{"compound": "tetragonal Bi1 O2 Tl1", "space_group": "P4/nmm, No. 129", "method": "r²SCAN+rVV10", "calculated VBM–CBM gap [eV]": 0.00}
{"compound": "cubic Li2CrO4 (dilithium chromate)", "space_group": "Fd-3m, No. 227", "method": "GGA-PBEsol", "ρ_calc [g/cm³]": 3.19, "experiment": "Li2CrO4 (phenacite structure, R-3): density = 2.426 g/cm³"}
{"compound": "tetragonal Cr1 Cu4 Se4", "space_group": "I-42m, No. 121", "method": "r2SCAN meta-GGA", "maximum local magnetic moment [μB]": 2.79, "magnetisation μ0M [T]": 0.13, "absolute DOS spin polarization at EF [%]": 98, "energy advantage of parallel spin alignment over the best alternative arrangement [meV per magnetic atom]": 85}
{"compound": "rhombohedral Na1 Se2 Ti1", "space_group": "R-3m, No. 166", "method": "r2SCAN meta-GGA", "remark": "the magnetic order is undecided", "magnetization M [Bohr magnetons per atom]": 0.00}
{"compound": "hexagonal Lu1 Na3 O3", "space_group": "P6_3/mmc, No. 194", "method": "r2SCAN meta-GGA", "r2SCAN electronic dielectric constant": 3.29}
{"compound": "braggite PdPt3S4", "method": "HSE06 hybrid DFT", "calculated VBM–CBM gap [eV]": 1.26}
{"compound": "tetragonal Ag2 Hg1 S4 Si1", "space_group": "I-42m, No. 121", "method": "r2SCAN meta-GGA", "formation energy [eV per atom]": -0.41}
{"compound": "monoclinic Ag1 Cl1 Hg4 O4", "space_group": "C2/c, No. 15", "method": "r²SCAN+rVV10", "magnetization M [Bohr magnetons per atom]": 0.00}
{"compound": "orthorhombic TlMgCl3 (thallium magnesium trichloride)", "space_group": "Pnma, No. 62", "method": "HSE06 hybrid DFT", "calculated direct band gap [eV]": 4.16}
{"compound": "cubic Li1 Sb1 Yb1", "space_group": "F-43m, No. 216", "method": "r2SCAN meta-GGA", "formation energy [eV per atom]": -0.93}
{"compound": "tetragonal Nb1 O4 V1", "space_group": "I4_1md, No. 109", "method": "r²SCAN+U", "magnetization M [Bohr magnetons per atom]": 0.33}
{"compound": "Fe9Rh7", "space_group": "Pm-3m", "method": "r2SCAN meta-GGA", "magnetization M [Bohr magnetons per atom]": 2.25}
{"compound": "monoclinic Bi1 Rb1 S4 Si1", "space_group": "P2_1/c, No. 14", "method": "r²SCAN+rVV10", "volume per atom [Å^3/atom]": 26.2, "experiment": "volume = 26.63 Å³/atom (153 K, diffraction)"}
{"compound": "tetragonal Hg1 In1 Mg1 Pd3", "space_group": "P4/nmm, No. 129", "method": "r2SCAN meta-GGA", "magnetization M [Bohr magnetons per atom]": 0.00}
{"compound": "Mn2CuBe3", "space_group": "P63/mmc", "method": "r2SCAN meta-GGA", "magnetization M [Bohr magnetons per atom]": 0.00}
{"compound": "monoclinic B4 Co3 Re3 W2", "space_group": "Pm, No. 6", "method": "GGA-PBE", "formation energy [eV per atom]": -0.26}